Simulation summary

* B3 aluminium phosphide: SevenNet-0 (machine-learned potential) incompressibility 86 GPa [experiment: bulk modulus 95 GPa]
* cadmium aluminum sulfide (No. 227), at the lattice parameters of ZnAl₂S₄: GLLB-SC calculated minimum direct band gap 4.192 eV [experiment: unstrained CdAl2S4 (tetragonal, I-4): band gap 4.2 eV (approximate)]
* GaAlPSb (No. 25): DFT-PBE (remark: doubtful: the gap is so narrow that the bands may be inverted) conduction-band effective mass 0.15 m₀
* intermetallic NiZn (No. 166): LAK atomic volume 12.4 Å^3/atom [experiment: NiZn (Pm-3m): volume 12.30 Å³/atom (diffraction)]